Calculated properties

| compound | symmetry | system | method | V/N [Å³/atom] | observed |
|---|---|---|---|---|---|
| beta-MgMoO4 | C2/m | - | HSE06 | 13.4 | volume 13.23 Å³/atom (293 K, diffraction) |
| CdZn3O4 | P-4m2 | -0.75% biaxial strain in the (001) plane | PBEsol | 12.8 | - |
| Cs2NiIClBr2 | Pm | - | r2SCAN+rVV10 | 39.9 | - |
| TaNi2Si2 | I4/mmm | - | SevenNet-l3i5 (machine-learned potential) | 13.0 | - |
| Ti4C2PSe | P-6m2 | - | BEEF-vdW | 13.1 | - |
| Pb3SSe2 | P-3m1 | -0.75% biaxial strain in the (0001) plane | LDA | 26.0 | - |
| Cs2ThI6 | Fm-3m | - | r²SCAN | 50.0 | - |
| TaS2 | Fmm2 | - | rev-vdW-DF2 | 19.4 | TaS2 (P63/mmc): volume 19.18 Å³/atom (diffraction) |